Calculated properties

Sr2LiCuP2 (space group Pmm2, #25), 1/1 SL / PET-OMat-S (machine-learned potential) / formation energy from the elements -0.9 eV per atom
rock-salt InSb (space group Fm-3m, #225) / vdW-DF-cx / volume per atom 28 Å3/atom; vs experimental value: InSb (F-43m): volume 33.85 Å³/atom (diffraction)
Co4Pd (space group Immm, #71) / PBEsol+DMFT / maximum long-time d-shell magnetic moment in the paramagnetic phase 1.096 Bohr magnetons / instantaneous d-shell moment (maximum over sites) 1.714 Bohr magnetons / m*/m_band 2.671
NiB (space group Cmcm) / DFT (r2SCAN) / volume per atom 8 Å3/atom; vs experimental value: volume 8.02 Å³/atom (diffraction)
ordered Ba0.5Sr0.5NiZnGe2 (space group C222, #21) / DFT (LDA) / density of states within about 0.4 eV of the Fermi energy 0.503 states/eV per atom
AuAlZn (space group P4/nmm), 1 + 1 superlattice / DFT (r2SCAN) / formation energy from the elements -0.3 eV per atom
CsKGa2Pb2 (space group P4mm) / r2SCAN+D3(BJ) / density of states within about 0.4 eV of the Fermi energy 0.285 states/eV per atom
AgHgAlGaO4 (space group P3m1, #156), 1/1 SL / rMGGAC / density of states within about 0.4 eV of the Fermi energy 0.273 states/eV per atom
W4RuRhAg2 (space group P4/mmm), 1 + 1 superlattice / hybrid DFT (HSE06) (remark: doubtful: it includes the strain energy of another functional's geometry) / formation energy from the elements 0.5 eV per atom
ordered Hf0.5Ti0.5Ir (space group P4/mmm, #123), 1/1 SL / optB88-vdW / formation energy from the elements -0.9 eV per atom
Mn2SSe2, two-dimensional (2D) nanosheet / HSE12s / magnetic moment per atom 1.6 Bohr magnetons per atom
NaCuZrS3 (space group Cmcm, #63) / DFT-PBEsol (remark: doubtful) / hole effective mass mh* harmonically averaged over directions 0.498 m0
ordered Hf0.5Zr0.5Si0.5Ge0.5Se4 (space group I-4, #82), 1/1 SL / DFT (r2SCAN) / density 6.154 g/cm³ / mean nearest-neighbor separation 2.431 Å / unit cell dimension a 6.220 Å / c-axis length 13.98 Å / mean separation ⟨d⟩ between silicon and its 4 closest neighbors 2.327 Å / mean separation ⟨d⟩ between germanium and its 4 closest neighbors 2.421 Å
CaMgPb2P4 (space group I-4), 1 + 1 superlattice / rSCAN / me* 0.15 m0
Al2SeSBrCl (space group Pm), 2 + 2 superlattice / r2SCAN+D3(BJ) (remark: doubtful: two programs disagree under rev-vdW-DF2) / hole effective mass mh* harmonically averaged over directions 1.157 m0
SnSe2 (space group I-42d) / PBEsol+D3(BJ) (remark: doubtful: it relaxed to a cell whose proportions differ from the given one's by over 8%) / median optical transition energy 3.701 eV